Computed values

crystal	symmetry	case	functional	result	experiment
TiFeCsF6	Imma	-	PBE+U	a-axis lattice constant 7.457 Å; lattice constant b 7.717 Å; c-axis length 10.79 Å	-
orthorhombic PtSi	-	+3% biaxial strain in the (001) plane	PBE	a-axis lattice constant 5.827 Å; lattice constant b 3.744 Å; c-axis length 5.821 Å; mass density 11.67 g/cm³; mean NN distance 2.441 Å; shortest Si nearest-neighbour distance 2.441 Å	PtSi (Pnma): a = 5.595, b = 3.603, c = 5.932 Å (diffraction, on the paper's own axes); unstrained PtSi (MnP type, Pnma): density 12.4 g/cm³
Al2CoMn	P4/mmm	-	PBEsol	a-axis lattice constant 4.075 Å; c-axis length 2.835 Å; mass density 5.921 g/cm³; mean NN distance 2.482 Å; shortest Al nearest-neighbour distance 2.482 Å; longest Al bond length in the first coordination shell 2.482 Å	-
ordered InP0.75As0.25	Cm	-	r²SCAN	a-axis lattice constant 15.61 Å; lattice constant b 4.204 Å; c-axis length 7.277 Å; mass density 4.931 g/cm³; mean NN distance 2.567 Å; cell angle beta (conventional cell) 117.8 degrees	-